According to PBE+D3(BJ), ReW₃S₄Se₄ (space group P3m1) (at 4 GPa) has a unit cell dimension a of 3.165 Å, a lattice constant c of 24.03 Å, a ρ_calc of 9.418 g/cm3, a nearest-neighbor distance averaged over all atoms of 2.444 Å and an average W-site bond length (6 nearest neighbors) of 2.457 Å. According to PBE+U, magnesium chromium oxide (MgCr₃O₇) (space group R-3) has a unit cell dimension a of 7.738 Å and a lattice constant c of 14.69 Å. According to GGA-PBE, CaCdF2I2 (space group R-3m) has a unit cell dimension a of 5.926 Å, a lattice constant c of 21.17 Å, a ρ_calc of 3.438 g/cm3 and a nearest-neighbor distance averaged over all atoms of 2.369 Å. According to GGA-PBE, potassium iron chromium oxide (KFeCr₂O₈) (space group C2/m) (+2% biaxial strain in the (001) plane) has a unit cell dimension a of 9.124 Å, a b-axis length of 5.639 Å, a lattice constant c of 7.685 Å, a ρ_calc of 2.748 g/cm3, a nearest-neighbor distance averaged over all atoms of 1.784 Å and a shortest Cr nearest-neighbour distance of 1.617 Å. According to r2SCAN+D3(BJ), In₈TeS₃Se₄ (space group P3m1) (+2% uniaxial strain along [1-100]) has a unit cell dimension a of 4.060 Å, a lattice constant c of 33.39 Å, a ρ_calc of 5.145 g/cm3, a nearest-neighbor distance averaged over all atoms of 2.629 Å, a shortest Se nearest-neighbour distance of 2.643 Å and a longest Se–neighbour distance in the first coordination sphere of 2.656 Å. At the GGA-PBEsol level, hafnium tungsten molybdenum nitride (HfW₂Mo₃N₆) (space group P-3m1) (+0.75% biaxial strain in the (11-20) plane) shows a unit cell dimension a of 2.872 Å, a lattice constant c of 17.28 Å, a ρ_calc of 12.43 g/cm3, a nearest-neighbor distance averaged over all atoms of 2.176 Å, a shortest N nearest-neighbour distance of 2.162 Å and a longest N–neighbour distance in the first coordination sphere of 2.256 Å. At the r²SCAN level, Zn2PH (space group P-6m2) (at 6 GPa) shows a unit cell dimension a of 3.887 Å, a lattice constant c of 4.560 Å, a ρ_calc of 4.529 g/cm3 and a nearest-neighbor distance averaged over all atoms of 2.244 Å. According to r²SCAN, zirconium tantalum titanium silicide (ZrTaTi₆Si₈) (space group Pmm2) has a unit cell dimension a of 3.638 Å, a b-axis length of 7.624 Å, a lattice constant c of 8.687 Å, a ρ_calc of 5.404 g/cm3, a nearest-neighbor distance averaged over all atoms of 2.624 Å and a shortest Ti nearest-neighbour distance of 2.574 Å. At the GGA-PBEsol level, ScBiFe2O6 (space group R3) (spins ferromagnetic) shows a unit cell dimension a of 5.282 Å, a lattice constant c of 13.65 Å, a ρ_calc of 6.973 g/cm3 and a nearest-neighbor distance averaged over all atoms of 1.988 Å. At the PBE+U level, Fe₃K₂Ge₅O₁₄ (space group P-1) shows a unit cell dimension a of 6.171 Å, a b-axis length of 7.116 Å and a lattice constant c of 7.837 Å. According to GGA-PBEsol, TaNi3Cu3Ga (space group Pmmm) (at 4 GPa) has a unit cell dimension a of 3.658 Å, a b-axis length of 3.824 Å, a lattice constant c of 6.732 Å, a ρ_calc of 10.89 g/cm3, a nearest-neighbor distance averaged over all atoms of 2.470 Å and a shortest Ta nearest-neighbour distance of 2.509 Å. According to GGA-PBE, MnP-type NiGe (-0.8% biaxial strain in the (001) plane) has a unit cell dimension a of 5.364 Å, a b-axis length of 3.449 Å, a lattice constant c of 5.878 Å, a ρ_calc of 8.021 g/cm3, a nearest-neighbor distance averaged over all atoms of 2.348 Å and a shortest Ni nearest-neighbour distance of 2.348 Å. As measured, NiGe (Pnma) has a = 5.381, b = 3.428, c = 5.811 Å (diffraction, on the paper's own axes).